HSE06 hybrid DFT run on CuMnAsO6 (#163) finished: calculated least direct gap = 0.94 eV
r2SCAN meta-GGA run on FePt2Cu (#47) finished: resistivity times mean free path along worst axis = 13.2 ×10⁻¹⁶ Ω m², spin polarisation of current = 34 %
r2SCAN meta-GGA run on Cr6NiRh5 (#71) finished: field gradient Vzz (Ni) = 0.85 ×10²¹ V/m², field gradient's asymmetry (Ni) = 0.80, quadrupole coupling size (Ni) = 3.35 MHz, highest NQR line (Ni) = 1.84 MHz
r2SCAN meta-GGA run on AgMnSe2 (P3m1) finished: magnetic moment = 1.00 μB per atom
r2SCAN meta-GGA run on WRuB (#12) finished: elastic constant (C46) = -25.1 GPa
r2SCAN meta-GGA run on Ce2S3F (Ibam) finished: formation energy = -2.63 eV per atom
r2SCAN+rVV10 run on Ca3Bi2 (R-3c) finished: distance to the next valence band = 0.18 eV
r2SCAN+U run on Sr2CoMoO6 (#12) finished: formation energy = -2.50 eV per atom; vs observed: Sr2CoMoO6 (I4/m): formation enthalpy = -2423 kJ/mol (powder, 298.15 K, drop solution calorimetry)
r2SCAN meta-GGA run on IrPt2Cu (#166) finished: mean interband ε2 from 800 to 2500 nm = 85
r2SCAN meta-GGA run on La4ZnIn (C2/m) finished: mean Bader charge (La) = 0.69 e, mean Bader charge (Zn) = -1.32 e, mean Bader charge (In) = -1.44 e
r2SCAN shifted to the HSE06 gap run on RbCoRhS3 (P21/m) finished: calculated onset above band gap = 0.09 eV, onset of direct absorption at 10 per μm = 2.28 eV, direct absorption at 589 nm = 0.00 per μm, efficiency of an ideal solar cell 0.5 μm thick by direct absorption = 16.7 %
r2SCAN meta-GGA run on Ca3Ni3Al (#63) finished: colour CIELAB (L*) = 78, colour CIELAB (a*) = 1, colour CIELAB (b*) = -1, colour CIELAB (C*) = 1
r2SCAN+rVV10 run on KSrPmBr6 (#163) (remark: 4f levels left out) finished: energy above hull = 57 meV/atom, density = 3.67 g/cm³
r2SCAN meta-GGA run on Nb2VRh (#40) finished: permittivity at 633 nm (ε1) = -7.8, permittivity at 633 nm (ε2) = 42
r2SCAN meta-GGA run on V4Ir5Al (#123) finished: mean Bader basin volume (V) = 9.1 Å³, mean Bader basin volume (Ir) = 19.3 Å³, mean Bader basin volume (Al) = 4.2 Å³
r2SCAN meta-GGA run on Zr4FeCo3 (I4/mmm) finished: permittivity at 633 nm (ε1) = 9.0, permittivity at 633 nm (ε2) = 21
r2SCAN+rVV10 run on Ba3GdInS6 (R-3c) finished: elastic constant (C11) = 93.1 GPa, elastic constant (C12) = 34.5 GPa, elastic constant (C13) = 29.0 GPa, elastic constant (C33) = 122 GPa, elastic constant (C44) = 28.1 GPa, elastic constant (C14) = 2.8 GPa
r2SCAN meta-GGA run on RhZnGe (P4/nmm) finished: electrons per atom (filled shells, Rh 4d) = 8.5, band centre from the Fermi level (filled shells, Rh 4d) = -2.75 eV, electrons per atom (filled shells, Zn 3d) = 10, band centre from the Fermi level (filled shells, Zn 3d) = -7.40 eV, electrons per atom (filled shells, Ge 4s) = 1.5, band centre from the Fermi level (filled shells, Ge 4s) = -8.71 eV
HSE06 hybrid DFT run on orthorhombic NdCrO3 (remark: 4f levels left out) finished: calculated least direct gap = 4.47 eV; vs observed: optical gap = 3.1 eV (at room temperature, from a Tauc plot of absorption, on a polycrystal)
r2SCAN meta-GGA run on LaPd3Ge2 (#194) finished: plasma frequency = 5.15 eV, rms Fermi velocity = 6.54 ×10⁵ m/s, resistivity times mean free path = 12.6 ×10⁻¹⁶ Ω m², lowest plasma frequency = 3.43 eV, highest plasma frequency = 5.82 eV, resistivity times mean free path along best axis = 10.1 ×10⁻¹⁶ Ω m²
r2SCAN meta-GGA run on Fe3Pt5 (#15) finished: states at Fermi level with spin-orbit coupling = 0.52 per eV per atom, cohesive energy with spin-orbit coupling = 5.20 eV/atom
HSE06 hybrid DFT run on Ni2CrO2(BO3) (Pbam) finished: calculated band gap = 4.47 eV
r2SCAN meta-GGA run on KLi2Cu3As2 (R-3m) finished: mean Bader basin volume (K) = 21.5 Å³, mean Bader basin volume (Li) = 4.3 Å³, mean Bader basin volume (Cu) = 17.1 Å³, mean Bader basin volume (As) = 38.5 Å³
r2SCAN meta-GGA run on V4C3 (R-3m) finished: volume = 9.8 Å³ per atom
r2SCAN meta-GGA run on ZrCoAs (#216) finished: energy above hull = 0.0 meV/atom, cohesive energy = 5.32 eV/atom, density = 7.65 g/cm³
r2SCAN meta-GGA run on WRu2Pt4 (#12) finished: mean Bader basin volume (W) = 12.6 Å³, mean Bader basin volume (Ru) = 13.6 Å³, mean Bader basin volume (Pt) = 15.9 Å³
r2SCAN meta-GGA run on MgPt2Zn6 (C2/m) finished: colour CIELAB (L*) = 83, colour CIELAB (a*) = 1, colour CIELAB (b*) = 2, colour CIELAB (C*) = 2
r2SCAN meta-GGA run on ScAl2B28 (#1) finished: hole mass (at 5° from [1−1−1]) = 1.2 m_e, hole mass (at 18° from [110]) = 2.4 m_e, hole mass (at 8° from [101]) = 4.8 m_e
r2SCAN meta-GGA run on Rh3In3Sn (#166) finished: electrons per atom (filled shells, Rh 4d) = 8.5, band centre from the Fermi level (filled shells, Rh 4d) = -2.66 eV, electrons per atom (filled shells, In 5s) = 1.0, band centre from the Fermi level (filled shells, In 5s) = -6.79 eV, electrons per atom (filled shells, In 5p) = 2.0, band centre from the Fermi level (filled shells, In 5p) = -4.04 eV
r2SCAN meta-GGA run on BaCuTiS3 (Cmcm) finished: bulk over shear modulus = 1.67, longitudinal sound speed = 5.14 km/s, transverse sound speed = 2.96 km/s, mean sound speed = 3.29 km/s, Debye temperature = 358 K, minimum lattice thermal conductivity = 0.82 W/(m K)
r2SCAN meta-GGA run on Cu2Au8Al3 (#65) finished: formation energy = -0.18 eV per atom
r2SCAN meta-GGA run on LaMnS3 (#62) finished: resistivity times mean free path along worst axis = 496 ×10⁻¹⁶ Ω m²